compound & space group & system & theory & remark & result & experiment \\
\hline
PtS$_2$Se$_2$Ti & - & two-dimensional (2D) nanosheet, in the unit cell of SnPtS$_2$Se$_2$ & GLLB-SC & - & calculated lowest direct bandgap 1.344 eV & - \\
ordered RbBr$_{0.5}$I$_{0.5}$ & P4/mmm & in the unit cell of Cs$_2$BrI & DFT-PBE & - & average high-frequency dielectric constant 2.800 & - \\
cubic NbO$_3$Sr & - & -1.5% isotropic strain within the (001) plane & MACE-MPA-0 (machine-learned potential) & - & strain energy 7.633 meV atom⁻¹; average in-plane stress (σ$_{xx}$ + σ$_{yy}$)/2 (tensile > 0) -6.276 GPa & - \\
Hf$_2$N$_4$NbTi & Pmmm & +2% isotropic strain within the (100) plane & DFT-PBEsol & - & length of lattice vector a 3.063 Å; lattice constant b 4.493 Å; unit-cell parameter c 6.375 Å; D$_{calc}$ 10.48 g/cm3; mean NN distance 2.193 Å; minimum distance from N to its nearest neighbors 2.157 Å & - \\
forsterite (Mg2SiO4) & Pnma & +1.5% uniaxial strain along [100] & rigid-ion Morse (force field) & - & volume 10.7 Å³ per atom & unstrained Mg2SiO4 (Pnma): volume 10.34 Å³/atom (296 K, diffraction) \\
NbSe$_2$ & - & two-dimensional (2D) nanosheet, in-plane uniaxial ε = +2.4%, ⊥ shortest lattice translation, other dimensions kept constant & GFN1-xTB (tight binding) & - & DOS within ~0.2 eV of E$_F$ 1.603 states/eV per atom; strain energy 2.295 meV atom⁻¹; uniaxial stress as force per unit width (positive for tension) 0.886 N/m & - \\
BrIn & - & two-dimensional (2D) nanosheet & DFT (LDA) & - & electron affinity (EA) 2.68 eV & - \\
rock-salt AgCl & Fm-3m & +0.8% biaxial strain in the (111) plane & MACE-MPA-0 (machine-learned potential) & - & volume 22.3 Å³ per atom & unstrained AgCl (Fm-3m): volume 21.33 Å³/atom (diffraction) \\
GeO$_6$SiTi & P2 & -1% isotropic strain within the (001) plane & DFT-r2SCAN & doubtful & effective mass of electrons 3.17 m_e & - \\
Pb2ZrTiO6 & P4mm & - & DFT-PBEsol & without LO-TO splitting & highest Γ-point phonon frequency 764 cm-1 & - \\
ordered Ga$_{0.5}$Al$_{0.5}$N & P3m1 & -1% isotropic strain within the (0001) plane & DFT-PBEsol & - & orientationally averaged effective hole mass (harmonic average) 0.664 m_e; strain energy 3.199 meV atom⁻¹; average in-plane stress (σ$_{xx}$ + σ$_{yy}$)/2 (tensile > 0) -4.615 GPa & - \\
Cr$_2$P$_4$TaW & Amm2 & - & rSCAN & - & volume 13.6 Å³ per atom & - \\
CuGe$_2$Ir & Pnnm & - & PET-OMat-S (machine-learned potential) & - & volume 16.3 Å³ per atom & - \\
Se$_2$Si & Ibam & +1.5% isotropic strain within the (100) plane & PBE+D3(BJ) & without LO-TO splitting & highest Γ-point phonon frequency 487 cm-1 & unstrained Se2Si (bulk chain structure of edge-sharing tetrahedra, Ibam): highest zone-centre phonon 515 cm⁻¹ (Raman) \\
As$_2$Te$_3$ & - & two-dimensional (2D) nanosheet, biaxial strain ε$_∥$ = +1.2% & HSE06@PBE & - & electron affinity (EA) 4.20 eV & - \\
LiCaMg2 & P4/mmm & +1.2% biaxial strain in the (001) plane & DFT-PBE & without LO-TO splitting & highest Γ-point phonon frequency 285 cm-1 & - \\
cubic ClCsO$_4$ & F-43m & +1% [110] uniaxial strain, lateral dimensions fixed & DFT-PBE & - & effective mass of electrons 0.57 m_e & - \\
AlBGa$_2$N$_4$ & Pmm2 & - & MACE-MPA-0+D3(BJ) (machine-learned potential) & - & heat of formation -0.38 eV/atom & - \\
Heusler Co$_2$FeGe & - & - & DFT-PBE & - & magnetization M 1.42 Bohr magnetons per atom & saturation moment per atom 1.498 μB (polycrystal, saturation magnetization) \\
AlGa$_4$In$_2$N$_7$ & Imm2 & - & PET-OMat-S+D3(BJ) (machine-learned potential) & - & softest optical mode frequency at q = 0 (negative if unstable) 72.88 cm-1 & - \\
IPPd$_8$ & P-4 & +2% [110] uniaxial strain, lateral dimensions fixed & DFT-PBE & - & DOS within ~0.2 eV of E$_F$ 0.495 states/eV per atom; strain energy 3.537 meV atom⁻¹; uniaxial stress (tension positive) 3.331 GPa & - \\
MgZn2O3 & P3m1 & - & DFT-r2SCAN & - & volume 11.8 Å³ per atom & - \\
HfO$_6$PbTi$_2$ & P4/mmm & in the unit cell of BaTi$_2$HfO$_6$ & AM05 & - & calculated E$_g$ 0.00 eV & - \\
CdMg$_2$Se$_8$Sn$_5$ & Pm & +2.4% (001) biaxial strain, out-of-plane dimension fixed & rev-vdW-DF2 & - & calculated E$_g$ 0.79 eV & - \\